Calculated properties

Ge3STe5 (P3m1, trigonal), on the lattice of Zr3STe5 by LDA -> computed band gap 0.00 eV
InSiTe2S (C2, monoclinic), at 2 GPa by HSE06+D3(BJ) -> computed band gap 0.78 eV
SrLiBi (P-6m2) by PBEsol -> computed band gap 0.17 eV
Ca3STe2 (I4/mmm, tetragonal) by LDA -> computed band gap 1.38 eV
PtNiSi (P3m1), +2.4% uniaxial strain along [1-100] by HSE06 -> computed band gap 0.00 eV; vs measured: unstrained PtNiSi (P-62m): band gap 0 eV (metallic, no gap)
MnTe (Cmc21), +2.4% uniaxial strain along [100], other dimensions held by PBE0-1/3 -> computed band gap 4.32 eV; vs measured: unstrained MnTe (hexagonal, P63/mmc): optical gap 1.35 eV (80 K, optical absorption)
Ga2B4As3N3 (P3m1, trigonal) by HSE06 -> computed band gap 0.00 eV
AlIn2GaO6 (P-6m2, hexagonal), on the lattice of ScIn2GaO6 by HSE06 -> computed band gap 2.88 eV
BaSnS3 (C2/m, monoclinic) by rev-vdW-DF2 -> computed band gap 0.47 eV
AgAlS2 (R-3m, rhombohedral), +2% biaxial strain in the (0001) plane, other dimensions held by DD-RSH-CAM -> computed band gap 3.07 eV; vs measured: unstrained AgAlS2 (I-42d): band gap 3.13 eV (single crystal, room-temperature gap)
SnSi2 (I-4m2, tetragonal), -2% biaxial strain in the (001) plane by GLLB-SC -> computed band gap 0.52 eV
ZrIrCuIn (F-43m, cubic) by SCAN -> computed band gap 0.00 eV